Calculated properties

orthorhombic ZrSe3 [Cmcm, orthorhombic], -3% biaxial strain in the (010) plane / rev-vdW-DF2 / density of states within about 0.2 eV of the Fermi energy: 0.258 states/eV per atom / E_strained − E_unstrained: 13.22 meV per atom / half-trace of the in-plane stress tensor (compression negative): -2.940 GPa
rhombohedral KAg2PCl6 [R3, rhombohedral] / vdW-DF2 / conduction-band effective mass: 0.85 m0
stannite Cu2CdGeSe4, -4.5% biaxial strain in the (100) plane, other dimensions held / HSE06 hybrid DFT / calculated VBM–CBM gap: 1.15 eV; vs experiment: unstrained Cu2CdGeSe4 (α, stannite type, I-42m): band gap 1.2 eV
Bi2OS2 [P4/nmm], -0.75% biaxial strain in the (001) plane / DFT-LDA / calculated E_g^dir: 0.899 eV; vs experiment: Bi2OS2 (P4/nmm): optical gap 0.99 eV (from a Tauc plot that assumes a direct transition, at an unstated temperature, by diffuse reflectance, on a powder)
tetragonal TiNb2C2 [P4/mbm, tetragonal] / MS-B86bl / density of states within about 0.2 eV of the Fermi energy: 0.270 states/eV per atom
Ni5Co2Pt4 [Cm] / HSE06 hybrid DFT / calculated VBM–CBM gap: 0.00 eV
monoclinic ordered Zn4Al0.5Ga0.5 [C2/m, monoclinic], -0.5% biaxial strain in the (001) plane / r2SCAN meta-GGA / density of states within about 0.2 eV of the Fermi energy: 0.275 states/eV per atom / E_strained − E_unstrained: 0.353 meV per atom / half-trace of the in-plane stress tensor (compression negative): -0.695 GPa
In5AlAs4Sb2 [Pmm2] / MACE-MPA-0+D3(BJ) (machine-learned potential) / atomic volume: 29.6 Å³ per atom
tetragonal ordered Sc2Te0.25Se0.75 [I4mm, tetragonal] / MACE-MPA-0 (machine-learned potential) / atomic volume: 22.8 Å³ per atom
triclinic C14H12Cl6Si2 [P-1, triclinic], at 1.5 GPa / GLLB-SC / calculated E_g^dir: 6.123 eV
rhombohedral Cs3In3Sb2 [R-3m, rhombohedral] / SCAN+rVV10 / calculated VBM–CBM gap: 0.00 eV
orthorhombic Cs2AgAuS2 [Ama2, orthorhombic] / DFT (PBEsol) / compression modulus: 39 GPa